Calculated properties

formula; symmetry; system; functional; result; measured
MgO₂; Pa-3; Mo-for-Mg substitution (Mo_Mg), 1-in-16 replacement; MS0; "calculated widest gap near the Fermi level 2.587 eV; calculated gap between filled and empty levels 1.394 eV"; MgO2 (Pa-3): optical gap 4.41 eV (nanostructure, UV-Vis absorption)
scheelite-type SrMoO₄; -; Hf-for-Sr substitution (Hf_Sr), 1-in-4 replacement; DD-r2SCANH; "calculated widest gap near the Fermi level 2.568 eV; calculated gap between filled and empty levels 2.296 eV; net spin moment of the cell 2 μB; largest spin moment on one atom 0.779 μB"; -
Ba3V4O13; C2/c; Br substituting for O (site 1 of 7), 1 in 26; r2SCAN+D3(BJ); "calculated widest gap near the Fermi level 2.328 eV; calculated gap between filled and empty levels 0.790 eV"; -
Sc₃InAl₂N₆; Pmmm; Ge-for-Al substitution (Ge_Al), 1-in-8 replacement; DD-r2SCANH; "calculated widest gap near the Fermi level 1.147 eV; calculated gap between filled and empty levels 0.000 eV"; -